Computed values

| crystal | space group | system | observed | theory | remark | result |
|---|---|---|---|---|---|---|
| HgCd5STe5 | Cm, monoclinic | - | - | PBE0@PBE | - | theoretical band gap 1.75 eV |
| CdAg2Mg | Fm-3m, cubic | - | a = 6.639 Å (diffraction) | PBE | - | lattice constant a 6.717 Å; density 7.725 g/cm³; mean distance to the nearest neighbour 2.909 Å |
| ZrH4 | C2/c, monoclinic | - | - | PET-OMat-S (machine-learned potential) | doubtful: it includes the strain energy of another functional's geometry | energy relative to the Cmcm structure 746.1 meV/atom |
| TaNbC2 | R-3m | at 1.5 GPa | - | PET-OMat-S (machine-learned potential) | - | lowest optical phonon at the zone centre (negative if imaginary) 95.50 cm⁻¹ |